Computed values

monoclinic ordered GaTe0.5S0.5 (C2/m) | r2SCAN+D3(BJ) | electron band mass 0.31 m_e
tetragonal HfMoN (P4/nmm) | HSE06 | calculated band-gap energy 0.00 eV
tetragonal CaTiCu2 (P4/mmm) | PBEsol+SOC | density of states N(E) averaged over approximately EF ± 0.2 eV 0.960 states/eV per atom | largest single-site spin moment (m_max) 0.265 Bohr magnetons | magnitude of the largest atomic orbital magnetic moment 0.003 Bohr magnetons
monoclinic ordered Cs1.5Rb0.5AgBi (Pm) | LC-ωPBE | calculated band-gap energy 5.28 eV
monoclinic GeSn4C (Cm) | PBEsol | lowest ω_opt(Γ) (< 0 if imaginary) 30.12 cm^-1
orthorhombic ordered In0.2Al0.8P0.2As0.8 (Imm2) | HSE06 | calculated band-gap energy 1.98 eV
gamma-Si3N4, under uniaxial strain of +2.4% in the [001] direction | GFN1-xTB (tight binding) | V/N 9.1 Å³ per atom; vs observed: unstrained Si3N4 (P63/m): volume 10.40 Å³/atom (295 K, diffraction)
Pt2AgAu5 (I4/mmm), -1% uniaxial strain along [110] | r2SCAN | density of states N(E) averaged over approximately EF ± 0.2 eV 0.377 states/eV per atom | E_strained − E_unstrained 0.209 meV atom⁻¹ | longitudinal stress in uniaxial tension (+) or compression (−) -0.426 GPa
L12 TiAl3 | revTPSS | density of states N(E) averaged over approximately EF ± 0.2 eV 0.580 states/eV per atom | average electron speed at the Fermi level 5.236 10⁵ m/s
tetragonal BaMgAg2In (I-4m2) | PBEsol | V/N 25.6 Å³ per atom
AlN (P42/mnm) | LDA | V/N 10.7 Å³ per atom; vs observed: AlN (P63mc): volume 10.43 Å³/atom (diffraction)
tetragonal BeCN2 (I-4m2), under uniaxial strain of -1% in the [001] direction | r2SCAN | calculated Eg (direct) 4.676 eV